With r²SCAN+rVV10, we obtain for Bi$_{4}$Au$_{2}$CuThLaBa (space group Cc, No. 9) an enthalpy of formation of -0.8 eV per atom. Calculations on ZnGeSe$_{3}$ (space group I-42d, No. 122) (wavelength: 470, thickness: 500, diameter: 20, bias: 1.2, gap: HSE06, bands: semilocal) with HSE06, with r²SCAN's spin-orbit correction yield a calculated band gap energy E$_{g}$ of the photodiode material of 1.71 eV. With r2SCAN, we obtain for PaLaO$_{4}$ (space group R-3m, No. 166) (temperature: 300) a lattice contribution to the thermal conductivity at 300 K, maximized over direction (Boltzmann equation, r2SCAN functional) of 9.69 W/m-K, a r2SCAN-BTE orientationally averaged lattice thermal conductivity at 300 K in the isotopically pure limit of 9.35 W/m-K, a Γ$_{4ph}$/Γ$_{total}$ of heat-carrying phonons at 300 K (r2SCAN, BTE) of 3.4 %, a cutoff MFP giving half of the total lattice thermal conductivity at 300 K by the BTE with the r2SCAN meta-GGA of 27.3 nm, a lattice thermal conductivity along the a axis at 300 K from the Boltzmann transport equation with r2SCAN of 9.17 W/m-K and a phonon thermal conductivity along b at 300 K from r²SCAN Boltzmann transport calculations of 9.17 W/m-K. Calculations on Co$_{11}$Ca$_{2}$O$_{22}$ (space group P1, No. 1) with r²SCAN+U yield a mass per unit volume of 4.45 g/cm^3 and a decomposition energy ΔE$_{d}$ (compound minus competing phases) of 90 meV atom⁻¹. With isotropic Eliashberg theory in r²SCAN, we obtain for Al$_{2}$B$_{3}$ (space group R-3m, No. 166) (spin-orbit: if heavy) an isotropic Eliashberg T$_{c}$ (r2SCAN, SOC-corrected where applicable) of 4.3 K. With Boltzmann equation in PET-MAD, on a structure that the potential relaxed and DFT didn't, we obtain for Cd2SeS (space group I-42d) (temperature: 300) a fractional contribution of the wave-like channel to κ$_{ph}$ at T = 300 K from the BTE using a machine-learning potential (MLP) of 1.91 %, a Γ$_{4ph}$/Γ$_{total}$ of heat-carrying modes (300 K, BTE, ML potential) of 38.6 %, a phonon mean free path at 50% cumulative lattice thermal conductivity at 300 K (BTE, machine-learning potential) of 193.5 nm, an aa component of the lattice thermal conductivity tensor at 300 K (phonon Boltzmann equation, ML interatomic potential) of 6.56 W/m-K, a lattice contribution to the thermal conductivity along b at 300 K (Boltzmann transport, ML interatomic potential) of 6.56 W/m-K and a lattice thermal conductivity κ$_{L}$ in the c direction at 300 K from the phonon BTE with a machine learning interatomic potential of 6.30 W/m-K. With r²SCAN+U, we obtain for Li2FeInO4 (space group I-4m2) a maximum local moment m$_{max}$ of 3.96 μB, a μ_0M_s of 0.00 T and a magnetic energy difference ΔE = E$_{other}$ − E$_{FM}$ (lowest-energy other order) of -174 meV per magnetic atom. With r2SCAN, we obtain for TiBeBO$_{4}$ (space group Pnma, No. 62) a mass per unit volume of 3.81 g/cm^3, a decomposition energy ΔE$_{d}$ (compound minus competing phases) of 170 meV atom⁻¹ and an E$_{coh}$ per atom of 6.47 eV per atom. Calculations on NaLuF4 (space group P3) with HSE06 yield a calculated lowest direct bandgap of 9.57 eV. Calculations on BeMgSiC$_{2}$ (space group P3m1, No. 156) with r2SCAN yield a calculated energy band gap of 1.7 eV. Calculations on Pt$_{3}$NdB (space group P4mm, No. 99) with r2SCAN yield an average volume per atom of 16 Å^3/atom. Experiment gives Pt3NdB (P4mm) a volume of 16.06 Å³/atom (diffraction). Calculations on Sn$_{6}$HfS$_{8}$ (space group Fm-3m, No. 225) with r2SCAN yield an average volume per atom of 25 Å^3/atom. With r²SCAN+U, we obtain for PtNi$_{2}$GeO$_{6}$ (space group R3, No. 146) a total magnetic moment per atom of 0.0 μB per atom. Calculations on the Sn$_{2}$Mg$_{6}$NH (331) surface (space group Fm-3m, No. 225) with r2SCAN yield an E$_{surf}$ of 0.8 J/m2. Calculations on ZrHf$_{3}$B$_{6}$ (space group Amm2, No. 38) with r2SCAN yield a total magnetic moment per atom of 0.0 μB per atom. Calculations on K3Na3Bi2 (space group P4/nmm) with r²SCAN+rVV10 yield an enthalpy of formation of -0.5 eV per atom. With r2SCAN, we obtain for GaAuTeS (space group Pna2$_{1}$, No. 33) an elastic shear modulus of 16 GPa and a Young's modulus E of 42 GPa. Calculations on Sc2AsTe (space group P63/mmc) with r²SCAN+rVV10 yield a majority-minus-minority spin polarisation of the current of 0.00 %, an rms group velocity of electrons at the Fermi energy of 4.22 10⁵ m/s, a ħω_p (minimum over directions) of 1.12 eV, a ρλ product of 19.6 10⁻¹⁶ Ω m², a resistivity–mean free path product along the most favorable axis of 13.7 10⁻¹⁶ Ω m² and a product of bulk resistivity and mean free path along the least favourable axis of 140.2 10⁻¹⁶ Ω m². Calculations on Cu$_{2}$ZrHf (space group P1, No. 1) with r²SCAN, at 300 K with vibrations yield a mean atomic volume at T = 300 K (r²SCAN, lattice vibrations included) of 17.15 Å^3/atom. Calculations on Al$_{3}$In$_{4}$P$_{7}$ (space group I-4m2, No. 119) with r2SCAN yield an enthalpy of formation of -0.5 eV per atom. Calculations on CrFeF$_{6}$ (space group R-3, No. 148) (temperature: 300) with r²SCAN+U (remark: without scattering by spins) yield a largest eigenvalue of κ$_{lat}$ (r2SCAN+U, phonon BTE, T = 300 K) of 13.81 W/m-K, an orientation-averaged κ$_{ph}$ at 300 K with all elements monoisotopic (Boltzmann transport, r2SCAN with a Hubbard U correction) of 10.51 W/m-K, a κ$_{ph}$,a (300 K, r2SCAN+U BTE) of 8.85 W/m-K, a b-axis κ$_{L}$ at 300 K from the phonon BTE with r2SCAN+U of 8.85 W/m-K and a κ$_{L}$ along c at 300 K (r2SCAN+U, phonon BTE) of 13.81 W/m-K. Calculations on SnAl$_{3}$LiSb$_{2}$ (space group Imm2, No. 44) with r2SCAN yield an enthalpy of formation of -0.2 eV per atom. With strained cells' levels (r²SCAN, without spin-orbit coupling), we obtain for 2H-MoTe$_{2}$ (space group P6$_{3}$/mmc, No. 194) (temperature: 600, bands: hse06, carriers: holes, doping: 19) a hole deformation potential of 2.9 eV. Calculations on Cu3BSe4 (space group I-42m) with r2SCAN yield a mass per unit volume of 5.79 g/cm^3, a decomposition energy ΔE$_{d}$ (compound minus competing phases) of -12 meV atom⁻¹, an E$_{coh}$ per atom of 3.72 eV per atom and a density of states at the Fermi level of 0.58 per eV per atom. With DD-r²SCANH with spin-orbit coupling, we obtain for InZn$_{3}$PSe$_{3}$ (space group R3m, No. 160) an offset of the lowest direct gap above the band gap computed with DD-r²SCANH of 0.00 eV. Calculations on ScAsO$_{4}$ (space group Cmcm, No. 63) with r2SCAN yield a mass per unit volume of 3.99 g/cm^3, a decomposition energy ΔE$_{d}$ (compound minus competing phases) of 38 meV atom⁻¹ and an E$_{coh}$ per atom of 5.48 eV per atom. With r²SCAN+rVV10, we obtain for WAl$_{2}$SiON$_{4}$ (space group P3m1, No. 156) a mass per unit volume of 6.37 g/cm^3, a decomposition energy ΔE$_{d}$ (compound minus competing phases) of 83 meV atom⁻¹ and an E$_{coh}$ per atom of 6.32 eV per atom. Calculations on the TmGeO (01-15) surface (space group R-3m, No. 166) with r2SCAN (remark: 4f levels left out) yield an IP of 4.2 eV. Calculations on Ti$_{5}$Ge$_{2}$Si (space group I4/mcm, No. 140) (spin-orbit: if heavy) with r2SCAN yield a ρ(300 K) for 8 nm × 8 nm wire (r2SCAN, SOC-corrected where applicable) of 38.4 uOhm cm. Calculations on PbPtAc (space group P-6m2, No. 187) with r²SCAN+rVV10 yield a mass per unit volume of 12.71 g/cm^3, a decomposition energy ΔE$_{d}$ (compound minus competing phases) of 77 meV atom⁻¹, an E$_{coh}$ per atom of 5.24 eV per atom and a density of states at the Fermi level of 0.40 per eV per atom. With HSE06+D3, we obtain for 2H-SnS2 (space group P-3m1) a calculated energy band gap of 2.2 eV. When SnS2 (P-3m1) is measured, the band gap is 2.1 eV (n-type). Calculations on In$_{2}$Cs$_{3}$As$_{3}$ (space group C2/m, No. 12) with r²SCAN+rVV10 yield an enthalpy of formation of -0.6 eV per atom.